Ca3AuN (Pnma)
functional: r²SCAN
absorption of a small sphere in water (400 to 700 nm): 19 μm²/μm³
absorption of a small sphere in water (700 to 1350 nm): 24 μm²/μm³

YAu2Zn2Ga (P-3m1)
functional: r²SCAN
volume: 18.3 Å³ per atom

Ca4Mn4O11 (P21)
functional: HSE
calculated least direct gap: 2.52 eV

Y3HfSb5 (P63/mcm)
functional: r²SCAN+rVV10
permittivity at 633 nm (ε1): 7.1
permittivity at 633 nm (ε2): 25

AlF3 (Cmmm)
functional: r²SCAN
bulk modulus: 89 GPa
experiment: AlF3 (R-3c): bulk modulus = 53.06 GPa (powder, 295 K, diamond-anvil X-ray diffraction)

Y5Rh4Au (P4/mmm)
functional: r²SCAN
absorption of a small sphere in water (400 to 700 nm): 25 μm²/μm³
absorption of a small sphere in water (700 to 1350 nm): 5.8 μm²/μm³

KPaS3 (R-3)
functional: r²SCAN+rVV10
nearest neighbours (Pa–S): 2.64 Å
nearest neighbours (K–S): 3.09 Å

Hf3Ag4 (I4/mmm)
functional: r²SCAN
volume: 18.9 Å³ per atom

KTiS2 (R3m)
functional: r²SCAN
interband ε2 (0.5 eV): 24
interband ε2 (0.75 eV): 7.9
interband ε2 (1 eV): 2.5
interband ε2 (1.25 eV): 0.57
interband ε2 (1.5 eV): 0.11
interband ε2 (2 eV): 0.61

Ta14AuS2 (R-3)
functional: r²SCAN
interband ε2 (0.5 eV): 88
interband ε2 (0.75 eV): 55
interband ε2 (1 eV): 40
interband ε2 (1.25 eV): 41
interband ε2 (1.5 eV): 34
interband ε2 (2 eV): 27

MoSi2-type Hf2Cu (I4/mmm)
functional: r²SCAN
permittivity at 633 nm (ε1): 2.7
permittivity at 633 nm (ε2): 18

VAsP (C2/m)
functional: r²SCAN
mean Bader basin volume (V): 9.3 Å³
mean Bader basin volume (As): 18.2 Å³
mean Bader basin volume (P): 16.6 Å³